Simulation summary

compound & space group & case & method & remark & result & experimental value \\
\hline
ordered Mo$_2$Ga$_{0.5}$Al$_{0.5}$C & #187 & - & MACE-MPA-0 (machine-learned potential) & - & frequency of the lowest Γ-point optical mode (negative values denote imaginary frequencies) 65.37 1/cm & - \\
tetragonal PbTiO$_3$ & #99 & (110)-plane biaxial strain: -2.4% & DFT (PBE) & - & lattice parameter a 3.813 angstrom; c-axis lattice parameter 4.637 angstrom; ρ$_{calc}$ 7.470 g/cc; ⟨d$_{NN}$⟩ 1.988 angstrom; distance from titanium to the closest atom in its first coordination shell 1.753 angstrom; distance from titanium to the furthest atom in its first coordination sphere 1.753 angstrom & unstrained PbTiO3 (macedonite, tetragonal perovskite, P4mm): density 7.82 g/cm³; unstrained PbTiO3 (tetragonal perovskite type, P4mm): a = 3.896, c = 4.136 Å \\
ZrSiCSn & #25 & - & PET-OMat-S (machine-learned potential) & - & frequency of the lowest Γ-point optical mode (negative values denote imaginary frequencies) -51.16 1/cm & - \\
Na2Au2TeSe & P4mm & at 0.5 GPa & DFT-LDA & - & theoretical VBM–CBM gap 0.00 eV & - \\
FePt2Ni2 & Imm2 & - & PET-OMat-S (machine-learned potential) & - & VRH shear modulus G 76.87 GPa; isotropic Young's modulus in the Voigt–Reuss–Hill (VRH) scheme 202.1 GPa; Poisson's ratio (Voigt–Reuss–Hill average) 0.315; longitudinal sound velocity v$_l$ (polycrystalline) 4.472 km s⁻¹; polycrystalline transverse sound velocity 2.325 km s⁻¹; Debye temperature (elastic) 328.1 K & - \\
CO2 & P6222 & at 6 GPa & DFT-LDA & - & theoretical VBM–CBM gap 6.53 eV & - \\
Li$_2$AuP & #63 & - & PBE+D3 & without LO-TO splitting & highest-frequency Γ mode without LO–TO splitting 466 1/cm & - \\
WO$_3$ & #129 & under biaxial strain of +1.6% in the (001) plane, other dimensions fixed & DFT-LDA & without LO-TO splitting & highest-frequency Γ mode without LO–TO splitting 993 1/cm & - \\
ZrSiS & #129 & 6 GPa & CHGNet 0.3.0 (machine-learned potential) & - & cell volume per atom 16.6 Å³ per atom & ZrSiS (P4/nmm) at ambient pressure: volume 16.86 Å³/atom (diffraction) \\
Au$_3$Ag$_3$Sn$_2$ & #25 & - & DFT (PBE) & doubtful: it includes the strain energy of another functional's geometry & formation enthalpy -0.04 eV per atom & - \\
La$_2$TiCoO$_6$ & #225 & - & TPSS & - & total magnetic moment per atom 0.30 Bohr magnetons per atom & - \\
Y$_3$Hf$_3$CoHg$_2$ & #38 & uniaxially strained by -1.6% along [010] & DFT (PBEsol) & - & theoretical VBM–CBM gap 0.00 eV & - \\
LiInCl$_2$ & #166 & 9 GPa & MACE-MPA-0 (machine-learned potential) & - & cell volume per atom 18.7 Å³ per atom & - \\
ordered Ba$_{0.5}$Sr$_{0.5}$WO$_4$ & #82 & - & DFT (PBEsol) & - & lattice parameter a 5.522 angstrom; c-axis lattice parameter 12.20 angstrom; ρ$_{calc}$ 6.435 g/cc; ⟨d$_{NN}$⟩ 1.936 angstrom; distance from oxygen to the closest atom in its first coordination shell 1.794 angstrom; distance from oxygen to the furthest atom in its first coordination sphere 1.796 angstrom & - \\
PdFe & #221 & - & DFT (PBEsol) & not the ground state & D(E) averaged from about 0.2 eV below to about 0.2 eV above E$_F$ 1.444 states/eV per atom; electron spin polarization in an energy window around E$_F$ -86.26 %; highest spin moment of any atom 3.033 μ_B & PdFe (P4/mmm): ordered moment 2.9 μB (for Fe, neutron diffraction) \\
MgZn$_5$S$_6$ & #156 & - & BLYP+D3 & - & cell volume per atom 20.6 Å³ per atom & - \\
Sr2Zr2O3Se3 & Pmmm & - & DFT (PBE) & - & cell volume per atom 21.7 Å³ per atom & - \\
ordered Sr$_{0.5}$Ca$_{0.5}$HfO$_3$ & #225 & - & MACE-MPA-0 (machine-learned potential) & without LO-TO splitting & highest-frequency Γ mode without LO–TO splitting 853 1/cm & - \\
Hf3P2S3 & P-62m & -4.5% biaxial strain in the (0001) plane & DFT (PBE) & - & ε$_{zz}$ (z normal to the (0001) plane) 2.330 % & - \\
Ga3AlPBi3 & Cm & - & DFT (PBE) & - & theoretical VBM–CBM gap 0.00 eV & - \\
Zn2Cd4SeTe5 & Pmm2 & +2.4% biaxial strain in the (010) plane & DFT (PBEsol) & - & harmonic mean of the directional hole effective masses 0.121 m_0; ΔE vs. the undeformed cell 8.069 meV/atom; direction-averaged in-plane stress σ$_{ip}$ (positive for tension) 1.824 GPa & - \\
chalcopyrite AgAlSe$_2$ & #122 & (110)-plane biaxial strain: +1.5% & DFT (PBE) & - & lattice parameter a 6.034 angstrom; c-axis lattice parameter 11.29 angstrom; ρ$_{calc}$ 4.732 g/cc; ⟨d$_{NN}$⟩ 2.494 angstrom; distance from aluminum to the closest atom in its first coordination shell 2.432 angstrom; distance from aluminum to the furthest atom in its first coordination sphere 2.442 angstrom & unstrained AgAlSe2 (I-42d): a = 5.968 Å; unstrained AgAlSe2 (chalcopyrite, I-42d): density 5.07 g/cm³ (X-ray) \\
CoAgC2 & Amm2 & - & DFT (PBE) & - & ρ$_{calc}$ 7.243 g/cc; ⟨d$_{NN}$⟩ 1.868 angstrom; lattice parameter a 2.585 angstrom; unit cell dimension b 2.888 angstrom; c-axis lattice parameter 11.72 angstrom; average distance from the C site to its 2 nearest neighbors 1.421 angstrom & - \\
ordered Mg$_{0.25}$Zn$_{0.75}$O & #121 & - & DFT (PBE) & - & theoretical E$_g$ (direct) 1.281 eV & Mg0.25Zn0.75O (alloy, wurtzite, P63mc): band gap 3.8 eV (film, 300 K, optical absorption) \\